First-principles data

* Co-Pd-Au-Sn compound CoPdAu₂Sn₄ (space group C2/m): SevenNet-l3i5 (machine-learned potential) Voigt–Reuss–Hill shear modulus 19.92 GPa, Young's modulus (Voigt–Reuss–Hill average) 55.63 GPa, polycrystalline Poisson's ratio ν (Hill average) 0.397, longitudinal sound velocity vl (polycrystalline) 3.380 km s⁻¹, polycrystalline transverse sound velocity 1.399 km s⁻¹, θD from elastic constants 170.6 K
* MnO (manganese oxide) (space group R-3m), -3.6% biaxial strain parallel to (0001): DFT (PBEsol) a-axis length 3.033 Å, lattice constant c 7.601 Å, ρ_calc 5.834 g cm⁻³, average nearest-neighbor distance 2.162 Å, min. O–1NN distance 2.162 Å, first-shell O bond distance (max.) 2.162 Å; vs experimental value: unstrained MnO (NaCl type, rhombohedrally distorted, R-3m): a = 4.45 Å; unstrained MnO (manganosite, Fm-3m): density = 5.36 g/cm³
* YbZnSbF (space group P4/nmm): HSE06 hybrid DFT (remark: 4f levels left out) calculated band-gap energy 1.0 eV
* TaNbO₅ (tantalum niobium oxide) (space group Cm): r2SCAN meta-GGA (remark: doubtful: it relaxed to a cell whose proportions differ from the given one's by over 8%) volume 17 Å³ per atom
* Sn₂BAs (space group Cmcm): DFT-LDA DOS within ~0.2 eV of EF 0.430 states/eV per atom
* ordered HfIrCoIn₀.₅Ga₀.₅ (space group P-4m2), P-4m2 atomic arrangement with 67% mixed pairs: PET-OMat-S (machine-learned potential) volume 16 Å³ per atom
* KCaTa₂O₆ (potassium calcium tantalum oxide) (space group Cmmm): GAM volume 13 Å³ per atom
* Nb2MnPd9 (space group P4/mmm): r2SCAN meta-GGA volume 15 Å³ per atom
* Li-Al compound Li₇Al (space group P-1): HSE06 hybrid DFT DOS within ~0.2 eV of EF 0.304 states/eV per atom
* Ta-Co-Ni compound Ta₂Co₉Ni (space group P4/mmm): SevenNet-0 (machine-learned potential) enthalpy of formation -0.1 eV atom⁻¹
* ordered Ti₀.₅Zr₀.₅N (space group C2/m), uniaxial strain ∥ [010]: -0.8%: DFT (PBEsol) DOS within ~0.4 eV of EF 0.382 states/eV per atom, total energy per atom referenced to zero strain 0.852 meV/atom, longitudinal stress in uniaxial tension (+) or compression (−) -3.136 GPa
* PdAuSb₄ (palladium gold antimonide) (space group P4/mmm): DFT (PBEsol) enthalpy of formation -0.1 eV atom⁻¹
* Mo-Rh compound MoRh₈ (space group I4/mmm): AM05 (remark: doubtful: it includes the strain energy of another functional's geometry) enthalpy of formation -0.1 eV atom⁻¹
* LiIn₅S₄Se₄ (space group P-42m), uniaxial strain ∥ [110]: -2%: GW (G0W0 from HSE06) calculated band-gap energy 2.4 eV
* Ru-Pt compound Ru₅Pt₃ (space group C2/m): SevenNet-0 (machine-learned potential) volume 15 Å³ per atom
* LaScO₃ (lanthanum scandium oxide) (space group R-3c), lattice fixed to that of LaAlO₃: DFT (PBEsol) lowest optical-branch frequency at the BZ center (negative for an imaginary mode) -127.0 cm^-1, ε∞ (isotropic average) 5.327, n∞ (orientational average) 2.308, birefringence Δn (ne − no) -0.100; vs experimental value: LaScO3 (Pnma): refractive index = 2.15 (film, ellipsometry at 400 nm)